Computed values

fluorite-type tin dioxide (Fm-3m) by CHGNet 0.3.0 (machine-learned potential) → average volume per atom 11.4 Å^3/atom; vs experiment: SnO2 (P42/mnm): volume = 11.91 Å³/atom (diffraction)
monoclinic HfN4Nb2Ta (P2/m), at 10 GPa by PET-OMAD-S (machine-learned potential) → average volume per atom 10.4 Å^3/atom
monoclinic C5Hf6 (C2/m), +0.8% biaxial strain in the (001) plane by DFT (LDA) → average volume per atom 13.2 Å^3/atom
trigonal AlAs2Sc (P3m1), at 4 GPa by AM05 → average volume per atom 24.1 Å^3/atom
tetragonal Bi2GeTe4 (I-4m2) by PET-MAD-S 1.6 (machine-learned potential) → average volume per atom 33.7 Å^3/atom; vs experiment: Bi2GeTe4 (R-3m): volume = 29.61 Å³/atom (diffraction)
perovskite barium zirconium sulfide, +3% biaxial strain in the (100) plane by DFT (r2SCAN) → average volume per atom 25.4 Å^3/atom
Ge7Si (Cmm2), +1% biaxial strain in the (001) plane by MS2 → average volume per atom 22.9 Å^3/atom
YNbO4 (P-4m2) by DFT-PBEsol → average volume per atom 11.3 Å^3/atom; vs experiment: YNbO4 (C2/c): volume = 12.22 Å³/atom (diffraction)
GaBP2 (P-6m2) by rev-vdW-DF2 → average volume per atom 20.4 Å^3/atom
tetragonal BiHf2NaO6 (P4mm) by DFT-PBE → average volume per atom 14.3 Å^3/atom
monoclinic STe5Zn6 (Cm), +2% biaxial strain in the (010) plane by Stillinger-Weber (force field) → average volume per atom 27.4 Å^3/atom
trigonal SSeW (P-3m1), P-3m1 order with 0% unlike pairs by GFN1-xTB (tight binding) → average volume per atom 17.9 Å^3/atom
RuNbO4 (Cmmm), +2.4% uniaxial strain along [100] by DFT (LDA) → average volume per atom 10.9 Å^3/atom
rhombohedral ordered CdSn0.5Si0.5O3 (R3) by MACE-MPA-0+D3(BJ) (machine-learned potential) → average volume per atom 11.9 Å^3/atom
CaMgHfGe2 (Cmmm), +2% biaxial strain in the (001) plane by DFT-PBE → average volume per atom 21.5 Å^3/atom
tetragonal AuHf2 (I4/mmm), -1.5% uniaxial strain along [100] by PET-OMat-S (machine-learned potential) → average volume per atom 20.4 Å^3/atom; vs experiment: unstrained AuHf2 (I4/mmm): volume = 20.19 Å³/atom (diffraction)
monoclinic GaInO3 (Cm), +3% uniaxial strain along [001] by MACE-MPA-0 (machine-learned potential) → average volume per atom 12.5 Å^3/atom; vs experiment: unstrained GaInO3 (P63/mmc): volume = 11.42 Å³/atom (diffraction)
trigonal Ge2Sc2Te5 (P-3m1), -1.2% uniaxial strain along [0001] by rev-vdW-DF2 → average volume per atom 28.3 Å^3/atom
hexagonal Al5Mo (P6322) by DFT (r2SCAN) → average volume per atom 15.1 Å^3/atom; vs experiment: volume = 15.43 Å³/atom (diffraction)
KCrF3 (Pm-3m) by DFT-PBEsol → average volume per atom 14.0 Å^3/atom; vs experiment: KCrF3 (I4/mcm): volume = 14.69 Å³/atom (diffraction)
rhombohedral ordered ScIn0.5Ga0.5O3 (R3), +0.5% biaxial strain in the (0001) plane by MACE-MPA-0 (machine-learned potential) → average volume per atom 11.9 Å^3/atom
CsCl-type RuSc, +2% biaxial strain in the (111) plane by PET-OMAD-S (machine-learned potential) → average volume per atom 16.1 Å^3/atom; vs experiment: unstrained RuSc (Pm-3m): volume = 16.43 Å³/atom (diffraction)
Mg4Zn3O7 (R3m) by PET-OMat-S+D3(BJ) (machine-learned potential) → average volume per atom 9.6 Å^3/atom
trigonal BGaN4Sc2 (P3m1) by DFT-PBEsol → average volume per atom 11.6 Å^3/atom
rhombohedral CoFeO2 (R-3m) by DFT-PBEsol → average volume per atom 9.3 Å^3/atom
orthorhombic ordered Hf0.5Ti0.5Si (Cmmm) by LAK → average volume per atom 16.4 Å^3/atom
trigonal N3TiVW (P3m1) by SevenNet-0 (machine-learned potential) → average volume per atom 9.7 Å^3/atom
tetragonal CdO4Sn3 (P4mm) by PBE+D3(BJ) → average volume per atom 17.6 Å^3/atom
trigonal AlAsIn2Sb2 (P3m1), +3% biaxial strain in the (0001) plane by PET-OMat-S (machine-learned potential) → average volume per atom 33.5 Å^3/atom
orthorhombic ordered AgIn0.5Al1.5 (Fmm2) by DFT-PBEsol → average volume per atom 18.3 Å^3/atom
tetragonal O5VW (I4mm) by DFT-PBEsol → average volume per atom 16.5 Å^3/atom
monoclinic CN4Ti5 (C2/m) by GFN1-xTB (tight binding) → average volume per atom 9.3 Å^3/atom